{"compound": "Co₇Mn", "space_group": "Fm-3m", "system": "+2% biaxial strain in the (001) plane", "method": "WC", "net magnetic moment μ [μ_B/atom]": 1.6}
{"compound": "Zn₄FeMn", "space_group": "Immm", "system": "+3.38% shear strain between [100] and [001]", "method": "optPBE-vdW", "net magnetic moment μ [μ_B/atom]": 0.8}
{"compound": "Pt₆FeCr", "space_group": "P4/mmm", "system": "+1.6% biaxial strain in the (110) plane", "method": "v2-sregTM", "net magnetic moment μ [μ_B/atom]": 0.9}
{"compound": "CmPt₂", "space_group": "Fd-3m", "system": "at 12 GPa", "method": "N12", "net magnetic moment μ [μ_B/atom]": 2.3}
{"compound": "ZnFeMnMo", "space_group": "F-43m", "method": "r²SCAN+SOC", "remark": "doubtful", "net magnetic moment μ [μ_B/atom]": 1.2}
{"compound": "Sr2CoAl2O6", "space_group": "C2/m", "method": "r2SCAN", "net magnetic moment μ [μ_B/atom]": 0.3}
{"compound": "RbFeO6I", "space_group": "P312", "system": "at 5 GPa", "method": "HLE17", "net magnetic moment μ [μ_B/atom]": 0.2}
{"compound": "Co₃ZrSc₂", "space_group": "P4/mmm", "method": "HSEsol", "remark": "doubtful", "net magnetic moment μ [μ_B/atom]": 0.2}
{"compound": "AgNiRu₂Co₂", "space_group": "Amm2", "method": "BEEF-vdW", "net magnetic moment μ [μ_B/atom]": 0.5}
{"compound": "NiFeCl₆", "space_group": "P-31m", "method": "rev-vdW-DF2", "net magnetic moment μ [μ_B/atom]": 0.5}
{"compound": "double perovskite RuLa₂LiO₆", "system": "-2% uniaxial strain along [100]", "method": "r2SCAN", "net magnetic moment μ [μ_B/atom]": 0.3}
{"compound": "rutile VO2", "space_group": "P42/mnm", "method": "PBEsol", "net magnetic moment μ [μ_B/atom]": 0.3}
{"compound": "AlRh₃Ce₂", "space_group": "R-3m", "system": "on the lattice of La2Rh3Al", "method": "PBEsol", "net magnetic moment μ [μ_B/atom]": 0.1}
{"compound": "inverse Heusler Mn2CoGe", "space_group": "F-43m", "method": "r²SCAN-L", "remark": "doubtful", "net magnetic moment μ [μ_B/atom]": 0.8, "observed": "saturation moment per atom = 0.7475 μB (polycrystal, 5 K, SQUID)"}
{"compound": "Ni₆Pd₅Pt", "space_group": "Pmm2", "method": "r2SCAN", "net magnetic moment μ [μ_B/atom]": 0.6}
{"compound": "dibarium ferrite (Ba₂Fe₂O₅)", "space_group": "P4/mmm", "system": "spins up-down-up-down", "method": "PBEsol", "net magnetic moment μ [μ_B/atom]": 0.0}
{"compound": "Zn₄Pt₅Co", "space_group": "P4/mmm", "method": "rVV10", "net magnetic moment μ [μ_B/atom]": 0.2}
{"compound": "CrKF₂Cl₂", "space_group": "P4/mmm", "method": "PBEsol", "remark": "not the ground state", "net magnetic moment μ [μ_B/atom]": 0.5}
{"compound": "CuNiCo₂", "space_group": "P2₁/m", "system": "+3% uniaxial strain along [100], other dimensions held", "method": "HSE06", "remark": "doubtful: the run may have ended in a false, metastable or unconverged electronic or spin state", "net magnetic moment μ [μ_B/atom]": 1.2}
{"compound": "Zn₃Ni", "space_group": "I4/mmm", "system": "on the lattice of NiAu3", "method": "PBEsol", "net magnetic moment μ [μ_B/atom]": 0.0}
{"compound": "Pt₅Cr", "space_group": "Cmmm", "method": "r2SCAN", "net magnetic moment μ [μ_B/atom]": 0.5}
{"compound": "CeRbS₂", "space_group": "R-3m", "system": "+6.75% shear strain between [11-20] and [0001]", "method": "mTASK", "net magnetic moment μ [μ_B/atom]": 0.2}
{"compound": "Fe₂Sc₂Ge₃", "space_group": "Cmcm", "method": "PBEsol", "net magnetic moment μ [μ_B/atom]": 0.4}
{"compound": "SnCr₂NiO₆", "space_group": "R3", "method": "BEEF-vdW", "net magnetic moment μ [μ_B/atom]": 0.4}
{"compound": "MoV₂Se₆", "space_group": "P-6m2", "system": "+2% uniaxial strain along [11-20], other dimensions held", "method": "rev-vdW-DF2", "net magnetic moment μ [μ_B/atom]": 0.2}
{"compound": "Pd₅MnAl₄", "space_group": "P4/mmm", "method": "r2SCAN", "remark": "not the ground state", "net magnetic moment μ [μ_B/atom]": 0.4}
{"compound": "Pd₃Co₃Fe", "space_group": "Imm2", "system": "at 4 GPa", "method": "PBEsol", "net magnetic moment μ [μ_B/atom]": 1.3}
{"compound": "PdPt₆Fe", "space_group": "Pmm2", "method": "PBEsol", "net magnetic moment μ [μ_B/atom]": 0.6}
{"compound": "NiPrO₂", "space_group": "P4/mmm", "method": "optPBE-vdW", "net magnetic moment μ [μ_B/atom]": 0.5}
{"compound": "Rh₂FeS₄", "space_group": "P-1", "system": "+1% uniaxial strain along [001]", "method": "r2SCAN", "net magnetic moment μ [μ_B/atom]": 0.0}
{"compound": "Fe4Co2PdNi", "space_group": "P4mm", "method": "PBEsol", "net magnetic moment μ [μ_B/atom]": 1.9}
{"compound": "Cs2CrBr6", "space_group": "Fm-3m", "system": "+3% uniaxial strain along [110]", "method": "HSE06", "net magnetic moment μ [μ_B/atom]": 0.2}